Compound  Space group  Case  Theory  Remark  Result  experimental value
AlIn2AsSb2  #6  -0.5% biaxial strain in the (010) plane  CHGNet 0.3.0 (machine-learned potential)  -  E_strained − E_unstrained 0.214 meV/atom; ⟨σ∥⟩ (tension positive) -0.129 GPa  -
CrNaO2  #12  at 12 GPa  DFT (PBEsol)  -  V/N 9.2 Å³/atom  -
Li2BC2  #139  -  r2SCAN+SOC  -  calculated energy gap 0.00 eV  -
NiPdGe2  #11  -1.5% uniaxial strain along [010]  PET-OMat-S (machine-learned potential)  -  V/N 15.1 Å³/atom  -
CoFePb2O6  #225  -  PET-OMat-S (machine-learned potential)  -  V/N 11.7 Å³/atom  -
ScInCu2O4  #164  -  DFT (PBE)  doubtful  orientationally averaged electronic relative permittivity εr,∞ 5.657; long-wavelength refractive index n∞ averaged over polarisation directions 2.378  -
Au10NiPb3O12  C2  -  r2SCAN meta-GGA  -  magnetic moment per atom 0.08 Bohr magnetons per atom  -
ordered Mg0.5Zn0.5O  #156  -  PBE0@PBE  -  calculated smallest direct gap 4.136 eV  Mg0.5Zn0.5O (alloy, P63mc): band gap 4.5 eV (film)
ordered Ga0.2Al0.8P0.8As0.2  #160  at 4 GPa  r2SCAN meta-GGA  -  harmonic average of the effective mass of holes over crystal directions 0.355 mₑ  -
Ta2LiAgO6  #146  -  optB88-vdW  doubtful  harmonic average of the effective mass of holes over crystal directions 1.894 mₑ  -
stishovite (SiO2)  #136  -  DFT-LDA  -  V/N 7.7 Å³/atom  volume 7.77 Å³/atom (300 K, diffraction)
In6O  R-3m  -  DFT (PBEsol)  -  DOS within ~0.4 eV of EF 0.397 states/eV per atom  -